{"compound": "zinc tin nitride", "space_group": "Ima2", "method": "r²SCAN", "lattice constant a [Å]": 5.811, "lattice constant b [Å]": 8.183, "lattice constant c [Å]": 5.695, "density [g/cm³]": 5.202, "mean distance to the nearest neighbour [Å]": 1.971, "shortest distance from Sn to another atom [Å]": 2.008}
{"compound": "Ga2Al2P3As", "space_group": "Pm", "system": "+2.4% biaxial strain in the (100) plane", "method": "rSCAN", "mean electron effective mass [electron masses]": 0.14}
{"compound": "gamma-TiCu", "method": "PBEsol", "density of states within about 0.2 eV of the Fermi level [states/eV per atom]": 0.616, "mean Fermi velocity [10⁵ m/s]": 3.671}
{"compound": "Sn4SiGe3N8", "space_group": "P1", "method": "mBJ", "hole mass (harmonic mean over directions) [m_e]": 0.784}
{"compound": "Ga2AlP3", "space_group": "P3m1", "method": "PBE", "volume [Å³ per atom]": 20.9}
{"compound": "trigonal elemental selenium", "method": "PET-OMat-S+D3(BJ) (machine-learned potential)", "energy relative to the P21/c structure [meV/atom]": -62.31}
{"compound": "Sc2Ru3Cu3C2", "space_group": "P-4m2", "method": "PBE", "volume [Å³ per atom]": 13.2}
{"compound": "RuNiAl3", "space_group": "I4mm", "system": "-2% biaxial strain in the (110) plane", "method": "SevenNet-l3i5 (machine-learned potential)", "volume [Å³ per atom]": 13.1}
{"compound": "Zn6SSe3Te2", "space_group": "P3m1", "method": "PBE", "elastic constant C13 [GPa]": 29.52, "elastic constant C33 [GPa]": 100.8, "elastic constant C44 [GPa]": 22.05}
{"compound": "hafnium germanate", "space_group": "Cmmm", "system": "on the lattice of TiGeO4", "method": "GW (G0W0 from PBE)", "theoretical band gap [eV]": 3.91}
{"compound": "Na6S5O", "space_group": "P3", "system": "+2% uniaxial strain along [1-100]", "method": "MACE-MPA-0 (machine-learned potential)", "volume [Å³ per atom]": 22.8}
{"compound": "Sn3SiC4", "space_group": "Amm2", "system": "Imm2 order", "method": "vdW-DF-cx", "remark": "doubtful: it includes the strain energy of another functional's geometry", "formation energy [eV per atom]": 0.65}
{"compound": "PbHgSe2", "space_group": "R-3m", "method": "PBEsol", "remark": "doubtful", "density of states within about 0.2 eV of the Fermi level [states/eV per atom]": 0.192}
{"compound": "caesium graphite", "space_group": "P6/mmm", "method": "PBEsol", "volume [Å³ per atom]": 14.1}
{"compound": "Zn8S3Se3Te2", "space_group": "P3m1", "method": "r2SCAN+D3(BJ)-ATM", "theoretical band gap [eV]": 0.84}
{"compound": "CdZnO2", "space_group": "P3m1", "system": "+1% biaxial strain in the (0001) plane", "method": "PBE", "volume [Å³ per atom]": 14.6}
{"compound": "ScCuF4", "space_group": "R-3m", "method": "PBE", "mean electron effective mass [electron masses]": 0.62}
{"compound": "MnFePtNi9", "space_group": "P4mm", "method": "PET-OMat-S (machine-learned potential)", "lowest optical phonon at the zone centre (negative if imaginary) [cm⁻¹]": 92.18}
{"compound": "marcasite-type RuSb2", "space_group": "Pnnm", "system": "+1.5% biaxial strain in the (100) plane, other dimensions held", "method": "PBE", "energy relative to the unstrained cell [meV/atom]": 7.552, "mean in-plane stress, positive in tension [GPa]": 3.503}
{"compound": "Pt2PdTiSi4", "space_group": "Pm", "method": "PET-OMat-S (machine-learned potential)", "formation energy [eV per atom]": -0.57}
{"compound": "TiSnS2Se2", "system": "atomically thin sheet", "method": "PBEsol", "work function [eV]": 5.92}
{"compound": "α-plumbous fluoride", "method": "PET-OMAD-S (machine-learned potential)", "volume [Å³ per atom]": 15.8, "experimental value": "volume = 15.91 Å³/atom (diffraction)"}
{"compound": "CdZnAl4O8", "space_group": "F-43m", "system": "at 20 GPa", "method": "PBEsol0", "theoretical band gap [eV]": 6.26}
{"compound": "MnCoSeTe", "space_group": "P3m1", "system": "+1.5% uniaxial strain along [0001], other dimensions held", "method": "PBEsol", "density of states within about 0.2 eV of the Fermi level [states/eV per atom]": 0.823, "mean Fermi velocity [10⁵ m/s]": 3.051, "spin polarisation near the Fermi level [%]": -10.76, "largest spin moment on one atom [μB]": 3.399, "energy relative to the unstrained cell [meV/atom]": 1.447, "uniaxial stress, positive in tension [GPa]": 1.802}